Computed values

Q: What does DSH give for rhombohedral InGaZnO4 in R3m (+1.5% biaxial strain in the (11-20) plane)?
A: The calculated band gap is 3.9 eV.
As measured, unstrained InGaZnO4 (R-3m) has a band gap of 3.27 eV (powder, optical gap).

Q: What does HSE06+D3 give for tetragonal HgI in I4/mmm (at 0.5 GPa)?
A: The lattice constant a is 4.942 Å, the lattice constant c is 11.69 Å, the density is 7.621 g/cm³, the mean distance to the nearest neighbour is 2.683 Å, the shortest distance from Hg to its first shell of neighbours is 2.623 Å and the longest distance from Hg to its first shell of neighbours is 2.743 Å.
In experiments on HgI (moschelite, I4/mmm) at ambient pressure, a = 4.92, c = 11.6 Å. In experiments on HgI (tetragonal, I4/mmm) at ambient pressure, the density is 7.7 g/cm³ (X-ray density).

Task: estimate the r2SCAN result for cubic HfPdPb in F-43m.
Answer: bulk modulus 124 GPa

Q: What does PET-OMat-S (machine-learned potential) give for tetragonal PtFe6Ni7 in P4/mmm (at 6 GPa)?
A: The volume is 11 Å³ per atom.

Task: estimate the r2SCAN result for tetragonal Sc3Au2Zn in P4/mmm.
Answer: formation energy -0.7 eV per atom

Q: What does r2SCAN give for tetragonal Ti2FeIr2CoAl2 in P-4m2 (remark: doubtful: it includes the strain energy of another functional's geometry)?
A: The formation energy is -0.9 eV per atom.

Q: What does r2SCAN give for rhombohedral CoAg4Al3 in R3m (spins ferromagnetic)?
A: The calculated band gap is 0.0 eV.

Q: What does PET-OMat-S (machine-learned potential) give for tetragonal FePt6In in P4/mmm?
A: The lowest optical phonon at the zone centre (negative if imaginary) is 70.14 cm⁻¹.

Q: What does EAM (force field) give for tetragonal FePd5 in P4/mmm?
A: The bulk modulus is 189 GPa.

Task: estimate the HSE06 result for cubic SnSe in Pm-3m.
Answer: calculated band gap 0.0 eV
When SnSe (Pnma) is measured, the band gap is 0.9 eV (approximate).

Task: estimate the r2SCAN result for MoFe2Ge in Ama2.
Answer: density of states within about 0.2 eV of the Fermi level 0.643 states/eV per atom, spin polarisation near the Fermi level -6.42 % and largest spin moment on one atom 2.874 μB

Q: What does rVV10 give for triclinic C24H12B2N4S4 in P-1 (at 0.5 GPa)?
A: The calculated smallest direct gap is 0.593 eV.

Task: estimate the r2SCAN result for TiCo2PtSi5 in P3m1.
Answer: density of states within about 0.2 eV of the Fermi level 0.426 states/eV per atom

Q: What does PET-OMat-S (machine-learned potential) give for tetragonal TaTiN in P4/nmm?
A: The shear modulus (Hill average) is 92.92 GPa, the Young's modulus (Hill average) is 241.5 GPa, the elastic constant C11 is 297.6 GPa, the elastic constant C12 is 140.7 GPa, the elastic constant C13 is 167.1 GPa and the elastic constant C33 is 264.2 GPa.

Task: estimate the r2SCAN result for monoclinic K2NiPbO4 in P2/m (spins ferromagnetic).
Answer: magnetic moment 0.2 μB per atom

Q: What does PBEsol give for orthorhombic GaAlPSb in Pmc21?
A: The transverse speed of sound in a polycrystal is 2.919 km/s and the elastic Debye temperature is 333.8 K.

Task: estimate the r2SCAN result for trigonal Cd5HgSe4Te2 in P3m1.
Answer: elastic constant C44 11.79 GPa, Poisson's ratio (Hill average) 0.363, longitudinal speed of sound in a polycrystal 3.325 km/s, transverse speed of sound in a polycrystal 1.541 km/s and elastic Debye temperature 164.3 K

Task: estimate the r2SCAN result for In2Al4As5P in P3m1.
Answer: formation energy -0.5 eV per atom

Task: estimate the HSE06+D3(BJ) result for monoclinic C10H10Br4 in P21/c (at 2 GPa).
Answer: calculated band gap 3.7 eV

Task: estimate the PBEsol result for tetragonal DyPtSb in I-4m2 (+2% uniaxial strain along [001]).
Answer: mean transverse strain -0.603 %

Q: What does HSE06 give for pyrite-type SiN2 (-1.2% uniaxial strain along [001])?
A: The electron effective mass is 0.61 electron masses.

Task: estimate the HSE06 result for Tl3AgH4 in Imm2 (remark: doubtful).
Answer: hole mass (harmonic mean over directions) 0.371 m_e

Task: estimate the vdW-DF-cx result for orthorhombic TiCr2NbO8 in C222 (at 6 GPa).
Answer: density of states within about 0.4 eV of the Fermi level 0.284 states/eV per atom, spin polarisation near the Fermi level 98.08 % and largest spin moment on one atom 2.313 μB

Task: estimate the r2SCAN result for rhombohedral Ga4NPSb2 in R3m.
Answer: lattice constant a 3.957 Å, lattice constant c 39.17 Å, density 5.322 g/cm³ and mean distance to the nearest neighbour 2.311 Å

Q: What does r²SCAN+SOC give for cubic ScPtCuZn in F-43m?
A: The calculated band gap is 0.0 eV.

Q: What does LDA give for monoclinic YTaN2O in C2/m (remark: doubtful: it includes the strain energy of another functional's geometry)?
A: The energy relative to the Fmmm structure is -15.62 meV/atom.

Task: estimate the HSE06 result for cubic Nb3S in Pm-3n.
Answer: density of states within about 0.2 eV of the Fermi level 0.494 states/eV per atom

Q: What does rigid-ion Morse (force field) give for orthorhombic CaZrO3 in Pnma (+1.6% biaxial strain in the (010) plane)?
A: The energy relative to the unstrained cell is 8.144 meV/atom and the mean in-plane stress, positive in tension is 6.124 GPa.

Task: estimate the rMS-RPBEl result for SrCd3Ga2 in P6/mmm (on the lattice of SrAg3Ga2).
Answer: density of states within about 0.2 eV of the Fermi level 0.281 states/eV per atom

Q: What does WC give for hexagonal Sc2Co3Si in P63/mmc (remark: doubtful: it includes the strain energy of another functional's geometry)?
A: The formation energy is -0.6 eV per atom.

Q: What does LDA give for monoclinic NbVB6 in Cm (on the lattice of MnVB6)?
A: The density of states within about 0.2 eV of the Fermi level is 0.148 states/eV per atom.

Task: estimate the PET-OMat-S (machine-learned potential) result for trigonal MgMn3SSe3 in P3m1.
Answer: formation energy -0.6 eV per atom